CdAlAsSe (No. 160), Ga-on-Al substitution (Ga_Al), 1 in 7 / r2SCAN / a-axis lattice constant 4.119 Å / c-axis length 20.76 Å / avg. dopant–NN distance (4 neighbors) 2.481 Å / relative change in mean atomic volume 0.073 %
Hf2Mn3Ga (No. 166), Sc-on-Hf substitution (Sc_Hf), 1 in 8 / r2SCAN / a-axis lattice constant 4.877 Å / c-axis length 12.50 Å / avg. dopant–NN distance (16 neighbors) 2.937 Å / relative change in mean atomic volume -0.031 %
Hf3NbN4 (No. 166) / r2SCAN / a-axis lattice constant 3.186 Å / c-axis length 31.10 Å / density ρ 12.47 g/cc / avg. NN distance rNN 2.236 Å / shortest interatomic distance 2.210 Å
Hf2ZrTiS8 (No. 156) / r2SCAN+D3(BJ) / a-axis lattice constant 3.592 Å / c-axis length 23.26 Å
Ti3In (No. 223), Mg-on-In substitution (Mg_In), 1 in 8 / r2SCAN / a-axis lattice constant 5.234 Å / avg. dopant–NN distance (12 neighbors) 2.927 Å / relative change in mean atomic volume 0.032 %
wurtz-stannite Cu2HgSiS4, Bi-on-Hg substitution (Bi_Hg), 1 in 4 / r2SCAN / a-axis lattice constant 7.841 Å / lattice parameter b 6.365 Å / c-axis length 6.269 Å / avg. dopant–NN distance (4 neighbors) 2.794 Å / relative change in mean atomic volume 1.767 %
TaAg4 (No. 87) / r2SCAN / a-axis lattice constant 6.384 Å / c-axis length 4.197 Å / density ρ 11.89 g/cc / avg. NN distance rNN 2.842 Å / avg. distance from Ag to its 12 NNs 2.895 Å
alpha-MoB2, Li-on-Mo substitution (Li_Mo), 1 in 18 / r2SCAN (remark: doubtful: the k-mesh, or the interpolation on it, may be too coarse) / a-axis lattice constant 3.026 Å / c-axis length 3.285 Å / avg. dopant–NN distance (12 neighbors) 2.352 Å
TiNbMnRu (No. 216) / r2SCAN / a-axis lattice constant 6.133 Å / density ρ 8.547 g/cc / avg. NN distance rNN 2.655 Å / shortest interatomic distance 2.655 Å
MgZr2Ir3 (No. 123), Pt-on-Ir substitution (Pt_Ir) (next to 6 Ir, 4 Mg and 4 Zr), 1 in 12 / r2SCAN / a-axis lattice constant 3.328 Å / c-axis length 9.254 Å / avg. dopant–NN distance (14 neighbors) 2.995 Å / relative change in mean atomic volume 0.399 %
Ta2WMo3N4 (P4mm) / r2SCAN / a-axis lattice constant 3.015 Å / c-axis length 12.58 Å / density ρ 12.92 g/cc / avg. NN distance rNN 2.166 Å / shortest interatomic distance 2.163 Å
Zr5Fe2Pd (No. 140), Mo-on-Fe substitution (Mo_Fe), 1 in 8 / r2SCAN / a-axis lattice constant 7.304 Å / c-axis length 11.26 Å / avg. dopant–NN distance (9 neighbors) 2.808 Å / relative change in mean atomic volume 1.120 %
Ba4CaAg (No. 123) / r2SCAN / a-axis lattice constant 4.182 Å / c-axis length 17.44 Å / density ρ 3.795 g/cc / avg. NN distance rNN 3.856 Å / shortest interatomic distance 3.529 Å
L12 TaRh3, Mo-on-Ta substitution (Mo_Ta), 1 in 8 / r2SCAN / a-axis lattice constant 3.859 Å / avg. dopant–NN distance (12 neighbors) 2.707 Å / relative change in mean atomic volume -0.338 %
Al2SSe2 (No. 109), Cl-on-S substitution (Cl_S), 1 in 6 / r2SCAN / a-axis lattice constant 7.057 Å / c-axis length 11.12 Å / avg. dopant–NN distance (2 neighbors) 2.317 Å / relative change in mean atomic volume 1.048 %
ZrMn6Ge6 (No. 191) / PBEsol / a-axis lattice constant 5.047 Å / c-axis length 8.010 Å; vs measured: a = 5.155, c = 8.126 Å (powder, X-ray diffraction)
Pd4CuIn (No. 12) / r2SCAN / a-axis lattice constant 8.887 Å / lattice parameter b 3.816 Å / c-axis length 5.653 Å / density ρ 11.04 g/cc / avg. NN distance rNN 2.721 Å / β angle of the conventional unit cell 108.7 °
CaMgPt2Al (No. 119) / r2SCAN / a-axis lattice constant 4.113 Å / c-axis length 11.51 Å / density ρ 8.217 g/cc / avg. NN distance rNN 2.700 Å / shortest interatomic distance 2.577 Å
CdZn6Se3Te4 (No. 8) / r2SCAN / a-axis lattice constant 7.324 Å / lattice parameter b 4.228 Å / c-axis length 24.41 Å
Sc3Rh2In3 (No. 189) / r2SCAN / a-axis lattice constant 7.451 Å / c-axis length 3.277 Å
CuInTe2 (I-42d), Rh substituting for In, 1 in 8 / r2SCAN (remark: doubtful: the k-mesh, or the interpolation on it, may be too coarse) / a-axis lattice constant 6.234 Å / c-axis length 12.18 Å
B3NPAs (Cm) / r2SCAN / a-axis lattice constant 5.848 Å / lattice parameter b 2.945 Å / c-axis length 7.670 Å
MgInGaO4 (No. 74), Ge-on-In substitution (Ge_In), 1 in 4 / r2SCAN / a-axis lattice constant 6.017 Å / lattice parameter b 6.123 Å / c-axis length 8.487 Å / avg. dopant–NN distance (6 neighbors) 1.961 Å / relative change in mean atomic volume -1.395 %
TiW (No. 146) / r2SCAN / a-axis lattice constant 7.167 Å / c-axis length 8.776 Å
Sr2NH (No. 166) / r2SCAN / a-axis lattice constant 3.806 Å / c-axis length 18.93 Å / density ρ 3.991 g/cc / avg. NN distance rNN 2.647 Å / shortest interatomic distance 2.584 Å
Ni2B (Pnma) / r2SCAN / a-axis lattice constant 5.204 Å / lattice parameter b 3.202 Å / c-axis length 6.240 Å / density ρ 8.191 g/cc / avg. NN distance rNN 2.072 Å / shortest interatomic distance 2.023 Å; vs measured: Ni2B (CuAl2 type, I4/mcm): density = 7.9 g/cm³
Cd3ZnS3Te (Cm) / r2SCAN / a-axis lattice constant 15.60 Å / lattice parameter b 4.170 Å / c-axis length 7.230 Å
Yb3InC (No. 221), Ge-on-C substitution (Ge_C), 1 in 7 / r2SCAN (remark: doubtful) / a-axis lattice constant 4.967 Å / avg. dopant–NN distance (6 neighbors) 2.716 Å
Al3B2P5 (No. 160) / r2SCAN / a-axis lattice constant 3.602 Å / c-axis length 45.23 Å
Zr10FeSb5 (No. 5) / r2SCAN / a-axis lattice constant 12.48 Å / lattice parameter b 11.16 Å / c-axis length 5.571 Å
HfZrAg (No. 129) / r2SCAN / a-axis lattice constant 3.139 Å / c-axis length 12.71 Å
ScNi2Al2 (No. 129) / r2SCAN / a-axis lattice constant 3.806 Å / c-axis length 10.35 Å